TiCuAl (P3m1), (11-20) surface, 6.9 Å film by rev-vdW-DF2 -> work function 3.93 eV
Ti2SiGe(100) surface (Pmn21), 5.5 Å film by LDA -> work function 4.31 eV
CuCoAl2(110) surface (P4/mmm), 6.0 Å film by RPBE -> work function 4.60 eV
AuCuSn8(010) surface (C222), 5.8 Å film by r2SCAN -> work function 3.84 eV
bcc Fe (Im-3m), (111) surface, 9.8 Å film by PBE -> work function 3.94 eV; vs measured: work function = 4.81 eV ((111) face)
TaRu2Al(110) surface (P4/mmm), 4.4 Å film by PBE -> work function 4.63 eV
PdAu(10-10) surface (R-3m), 4.1 Å film by PBE -> work function 5.34 eV
CaNi2Ge2(100) surface (I4/mmm), 8.1 Å film by PBE -> work function 3.76 eV
Mg5In(10-10) surface (P-62m), 4.8 Å film by revPBE -> work function 2.96 eV
BiRuO3(11-20) surface (R3c), 11.6 Å film by r2SCAN -> work function 4.77 eV
TiSnSe4 (C2/m), two-dimensional structure, 1 layer by PBE+D3(BJ) -> work function 5.64 eV
C54 titanium disilicide(001) surface (Fddd), 4.3 Å film by PBEsol -> work function 4.06 eV; vs measured: TiSi2 (Fddd): work function = 3.95 eV